{"formula": "TaNi4", "sg": "I4/m", "xc": "DFT-r2SCAN", "magnetic moment [μB/atom]": 0.1}
{"formula": "rhombohedral Cl12 Fe1 Y7", "sg": "No. 148", "xc": "r²SCAN+rVV10", "magnetic moment [μB/atom]": 0.0}
{"formula": "tetragonal Cu1 F12 Rb4 Zn3", "sg": "No. 139", "xc": "DFT-r2SCAN", "magnetic moment [μB/atom]": 0.0}
{"formula": "tetragonal C2 Cr1 La1 Mn1", "sg": "No. 119", "xc": "DFT-r2SCAN", "magnetic moment [μB/atom]": 0.2}
{"formula": "hexagonal Gd1 N7 Ra1 Si4", "sg": "No. 186", "xc": "DFT-r2SCAN", "magnetic moment [μB/atom]": 0.5}
{"formula": "orthorhombic Co1 F6 Na1 Rb2", "sg": "No. 71", "xc": "r²SCAN+U", "magnetic moment [μB/atom]": 0.0}
{"formula": "monoclinic Cu2 F6 Na1 Tl2", "sg": "No. 12", "xc": "DFT-r2SCAN", "magnetic moment [μB/atom]": 0.1}
{"formula": "RbPuAu2Sb2", "sg": "P-3m1", "xc": "r²SCAN+rVV10", "magnetic moment [μB/atom]": 0.0}
{"formula": "Ti2NbO6", "sg": "P-31m", "xc": "r²SCAN+U", "magnetic moment [μB/atom]": 0.0}
{"formula": "rutile-type MnF2", "xc": "r²SCAN+U", "magnetic moment [μB/atom]": 0.0}
{"formula": "Li4MgNi3O8", "sg": "P2/c", "xc": "r²SCAN+U", "magnetic moment [μB/atom]": 0.1}
{"formula": "ScZr6Fe2", "sg": "C2/m", "xc": "DFT-r2SCAN", "magnetic moment [μB/atom]": 0.0}
{"formula": "monoclinic Mn2 O4 Zn1", "sg": "No. 8", "xc": "r²SCAN+U", "magnetic moment [μB/atom]": 0.0}
{"formula": "monoclinic O4 Ta1 Yb1", "sg": "No. 15", "lab value": "O4 Ta1 Yb1 (M' monoclinic, P2/c): saturation moment per atom 0.249 μB (powder, isothermal magnetization up to 14 T)", "xc": "DFT-r2SCAN", "magnetic moment [μB/atom]": 0.2}
{"formula": "monoclinic Na3 Np2 Pa1 Se6", "sg": "No. 12", "xc": "r²SCAN+rVV10", "magnetic moment [μB/atom]": 0.8}
{"formula": "Cs2CdU3S8", "sg": "R3m", "xc": "r²SCAN+rVV10", "magnetic moment [μB/atom]": 0.4}
{"formula": "rhombohedral Pa1 S4 U3", "sg": "No. 166", "xc": "DFT-r2SCAN", "magnetic moment [μB/atom]": 1.1}
{"formula": "Tl3UNp2S6", "sg": "C2/m", "xc": "r²SCAN+rVV10", "magnetic moment [μB/atom]": 0.9}
{"formula": "K2TiCl4F", "sg": "P4/mmm", "xc": "r²SCAN+U+rVV10", "magnetic moment [μB/atom]": 0.0}
{"formula": "monoclinic K3 Pu1 Se6 Th2", "sg": "No. 12", "xc": "r²SCAN+rVV10", "magnetic moment [μB/atom]": 0.0}
{"formula": "tetragonal Mn1 Ru4 Ti5", "sg": "No. 123", "xc": "DFT-r2SCAN", "magnetic moment [μB/atom]": 0.1}
{"formula": "orthorhombic Cr1 Mg2 Rh3", "sg": "No. 65", "xc": "DFT-r2SCAN", "magnetic moment [μB/atom]": 0.0}
{"formula": "triclinic As4 Cu3 H1 Na5 O16", "sg": "No. 2", "xc": "r²SCAN+U", "magnetic moment [μB/atom]": 0.0}
{"formula": "Ti4RhIn3", "sg": "P4/mmm", "xc": "DFT-r2SCAN", "magnetic moment [μB/atom]": 0.0}